Calculated properties

| formula | symmetry | system | expt. | theory | mean atomic volume [Å³/atom] |
|---|---|---|---|---|---|
| KRb2Cu3P2 | R-3m | - | - | r²SCAN+rVV10 | 24.5 |
| BC8 Si | - | pressure: 2 GPa | Si (Ia-3) at ambient pressure: volume = 18.26 Å³/atom (diffraction) | PET-OMAD-S (machine-learned potential) | 17.6 |
| GaFeCo2 | P4/mmm, No. 123 | - | GaFeCo2 (Fm-3m): volume = 11.80 Å³/atom (diffraction) | BLYP | 12.3 |
| AlGaBeSe4 | I-4, No. 82 | (001) in-plane biaxial strain of +0.8% | - | B3LYP+SOC | 23.8 |